Task: estimate the LDA result for YFe2Al2 in I4/mmm (spins ferromagnetic).
Answer: total magnetic moment per atom 0.35 Bohr magnetons per atom

Q: What does r²SCAN give for Mo<sub>4</sub>MnGaSe<sub>8</sub> in F-43m, no. 216 (under biaxial strain of -3% in the (111) plane, other dimensions fixed)?
A: The total magnetic moment per atom is 0.29 Bohr magnetons per atom.

Task: estimate the BEEF-vdW result for VMoS<sub>2</sub>Se<sub>2</sub> in R3m, no. 160.
Answer: total magnetic moment per atom 0.14 Bohr magnetons per atom

Q: What does GGA-PBEsol give for HfPdFeGa in I-4m2 (+1.2% shear strain between [001] and [110])?
A: The total magnetic moment per atom is 0.00 Bohr magnetons per atom.

Task: estimate the GGA-PBEsol result for NbFe2Ni8 in C2/m.
Answer: total magnetic moment per atom 0.68 Bohr magnetons per atom

Task: estimate the HSE result for Mn4FePtPd4 in P4mm (remark: not the ground state).
Answer: total magnetic moment per atom 2.23 Bohr magnetons per atom

Q: What does GGA-PBEsol give for Hf<sub>8</sub>V<sub>3</sub>CrIr<sub>4</sub> in Pm-3m, no. 221?
A: The total magnetic moment per atom is 0.38 Bohr magnetons per atom.

Task: estimate the GGA-PBEsol result for AgNiI4 in C2 (+3% shear strain between [010] and [100]).
Answer: total magnetic moment per atom 0.00 Bohr magnetons per atom

Task: estimate the GGA-PBEsol result for CrAl$_2$TeO$_8$ in Cmmm, #65.
Answer: total magnetic moment per atom 0.17 Bohr magnetons per atom

Q: What does r²SCAN give for WCu7 in Fm-3m (on the lattice of WCo7)?
A: The total magnetic moment per atom is 0.20 Bohr magnetons per atom.

When CoCr0.25Ga0.75 (alloy) is measured, the saturation moment per atom is 0.35 μB (0 K, quenched, bulk magnetic measurements).
Task: estimate the LDA (VWN) result for CrCo4Ga3 in P4/mmm.
Answer: total magnetic moment per atom 0.41 Bohr magnetons per atom

Task: estimate the GGA-PBEsol result for Co<sub>4</sub>PtRh<sub>3</sub> in R3m, no. 160 (under 10 GPa).
Answer: total magnetic moment per atom 0.92 Bohr magnetons per atom

Q: What does LDA give for CoPtBr6 in C2/m (spins alternating (110) planes)?
A: The total magnetic moment per atom is 0.00 Bohr magnetons per atom.

Q: What does optB88-vdW give for TiReS<sub>3</sub>Se in R3m, no. 160?
A: The total magnetic moment per atom is 0.05 Bohr magnetons per atom.

Q: What does LDA give for FeMn2Ni in P2/m (remark: doubtful)?
A: The total magnetic moment per atom is 0.34 Bohr magnetons per atom.

Experimentally, unstrained CoPt (P4/mmm) has a net moment of 1.2 μB/atom.
Q: What does OFR2 give for fct CoPt (-1.5% biaxial strain parallel to (001))?
A: The total magnetic moment per atom is 1.10 Bohr magnetons per atom.